{"compound": "Sc4InN5 (010)", "space_group": "Immm", "system": "film thickness 6.8 Å", "method": "DFT (PBE)", "average nearest-neighbour interatomic distance [angstrom]": 2.224, "distance between the top and bottom atomic planes of the slab [angstrom]": 4.640, "minimum nearest-neighbour distance [angstrom]": 2.181}
{"compound": "MnP-type iridium monosilicide (001)", "space_group": "Pnma", "system": "film thickness 9.4 Å", "method": "DFT (PBEsol)", "specific surface energy [J m-2]": 2.49}
{"compound": "Nb4Co4SnPb3", "space_group": "P-43m", "method": "DFT (PBEsol)", "theoretical band gap [eV]": 0.95}
{"compound": "Mo6RuNi", "space_group": "Pm-3", "system": "Pt substituting for Ni, 1 in 4", "method": "DFT (PBE)", "N(E) within ~0.4 eV of E_F [states/eV per atom]": 1.079}
{"compound": "MgHg2", "space_group": "I4/mmm", "experiment": "band gap 0 eV (tI6 (MoSi2), a metal, no gap)", "method": "DFT (PBE)", "theoretical band gap [eV]": 0.00}
{"compound": "Ge3Si3N8", "space_group": "Pm", "system": "neutral Ge vacancy (site 2 of 3), 28-atom cell, μ_i = μ_i(pure element)", "method": "DFT (LDA)", "remark": "doubtful: it includes the strain energy of another functional's geometry", "formation energy [eV]": 9.78}
{"compound": "Mo2S3Se", "space_group": "C2/m", "system": "sheet, 3L", "method": "rev-vdW-DF2", "remark": "doubtful", "E_vac − E_CBM [eV]": 4.28}
{"compound": "L12 Ni3Pt", "method": "DFT (PBE)", "spin polarization around the Fermi energy [%]": -55.53, "largest atomic spin magnetic moment [μB]": 0.719, "mixing enthalpy (reference states: Pt and Ni, both in space group Fm-3m) [meV atom⁻¹]": -71.89}
{"compound": "ZrTiN2 (010)", "space_group": "C2/m", "system": "film thickness 14.0 Å", "method": "DFT (PBEsol)", "average nearest-neighbour interatomic distance [angstrom]": 2.095, "distance between the top and bottom atomic planes of the slab [angstrom]": 12.34, "minimum nearest-neighbour distance [angstrom]": 1.969}
{"compound": "BiNbSe4", "space_group": "Pmn21", "method": "DFT (LDA)", "mean atomic volume [Å^3/atom]": 25.3}
{"compound": "H5As3O10", "space_group": "P-1", "method": "r²SCAN+D4", "conduction-band effective mass [m0]": 0.55}
{"compound": "In3GaSe4", "system": "sheet", "method": "DFT (LDA)", "remark": "doubtful", "E_vac − E_CBM [eV]": 4.65}
{"compound": "InB2N3", "space_group": "Cmc21", "method": "DFT (PBEsol)", "theoretical band gap [eV]": 2.55}
{"compound": "wurtzite BP", "space_group": "P63mc", "experiment": "BP (F-43m): static permittivity 11", "method": "DFT (PBEsol)", "remark": "doubtful", "static ε_r": 9.4}
{"compound": "BaAlSi", "space_group": "P-6m2", "system": "La substituting for Ba, 1 in 8", "method": "revTPSS", "N(E) within ~0.4 eV of E_F [states/eV per atom]": 0.496}
{"compound": "MnNbO4 (100)", "space_group": "I-4m2", "system": "film thickness 5.9 Å", "method": "DFT (PBE)", "N(E) within ~0.2 eV of E_F [states/eV per atom]": 0.142, "spin polarization around the Fermi energy [%]": 99.96}
{"compound": "AlVC2 (11-20)", "space_group": "P63mc", "system": "film thickness 4.9 Å", "method": "revPBE", "remark": "doubtful: it includes the strain energy of another functional's geometry", "specific surface energy [J m-2]": 2.04}
{"compound": "lanthanum yttrium oxide", "space_group": "P3m1", "method": "HSE06@PBE", "theoretical band gap [eV]": 5.93}
{"compound": "Al2PAs", "space_group": "R3m", "method": "DFT (PBEsol)", "mean atomic volume [Å^3/atom]": 21.6}
{"compound": "WC-type NbN", "space_group": "P-6m2", "system": "(11-20) surface, 5.9 Å film", "method": "PW91", "N(E) within ~0.2 eV of E_F [states/eV per atom]": 0.618}
{"compound": "HfSiO4", "space_group": "I41/amd", "system": "(110) surface, 9.3 Å film", "method": "DFT (LDA)", "specific surface energy [J m-2]": 1.78}
{"compound": "B11 TiAg", "space_group": "P4/nmm", "system": "In substituting for Ag, 25% In", "method": "DFT (PBE)", "N(E) within ~0.4 eV of E_F [states/eV per atom]": 0.695}
{"compound": "IrNiSi2 (010)", "space_group": "Pmc21", "system": "film thickness 6.0 Å", "method": "DFT (PBE)", "work function φ [eV]": 4.79}
{"compound": "rock-salt tantalum monocarbide", "system": "N atom occupying a C lattice site, site fraction 1/16", "method": "DFT (PBE)", "substitution energy E_sub [eV]": -0.77}
{"compound": "Cu7AgCd4", "space_group": "Amm2", "method": "PET-OMat-S (machine-learned potential)", "shear modulus (VRH average) [GPa]": 22.04, "E_VRH [GPa]": 61.20, "largest normal-mode wavenumber at the simulation cell's Brillouin-zone center [1/cm]": 269.2}
{"compound": "GaAlN2", "space_group": "P3m1", "system": "C atom occupying a N lattice site (site 5 of 6), dopant: C, 16.7%", "method": "PBE+D3(BJ)", "theoretical gap between the highest occupied and lowest unoccupied levels [eV]": 0.000}
{"compound": "Ga2AlN3", "space_group": "Cm", "system": "neutral N vacancy (site 3 of 6), periodic cell with 36 atoms", "experiment": "Ga2AlN3 (alloy, P63mc): band gap 4.09 eV (film, photoluminescence peak)", "method": "B3LYP", "theoretical largest energy gap near the Fermi level [eV]": 2.865, "theoretical gap between the highest occupied and lowest unoccupied levels [eV]": 0.000}
{"compound": "RuPtNi4Si6", "space_group": "I-42m", "method": "WC", "remark": "doubtful: it includes the strain energy of another functional's geometry", "mixing energy relative to PtNi2Si3 and RuNi2Si3 in the P-4m2 structure [meV atom⁻¹]": -3.730}
{"compound": "Cd8S4Se3Te", "space_group": "Pm", "method": "r²SCAN+D4", "formation energy [eV atom⁻¹]": -0.76}
{"compound": "orthorhombic zinc germanium nitride (100)", "space_group": "Pna21", "system": "film thickness 8.3 Å", "method": "PBE+D3", "remark": "doubtful: it includes the strain energy of another functional's geometry", "specific surface energy [J m-2]": 2.01}
{"compound": "Ti4NbC2N3", "space_group": "R3m", "method": "DFT (PBEsol)", "formation energy [eV atom⁻¹]": -1.45}
{"compound": "VNiF (11-20)", "space_group": "R3m", "system": "film thickness 3.9 Å", "method": "DFT (PBE)", "average nearest-neighbour interatomic distance [angstrom]": 2.126, "distance between the top and bottom atomic planes of the slab [angstrom]": 3.067, "minimum nearest-neighbour distance [angstrom]": 1.984}